First-principles data

crystal, method, atomic volume [Å³ per atom], expt.
C49 ZrSi2, r²SCAN, 16.8, volume = 16.71 Å³/atom (diffraction)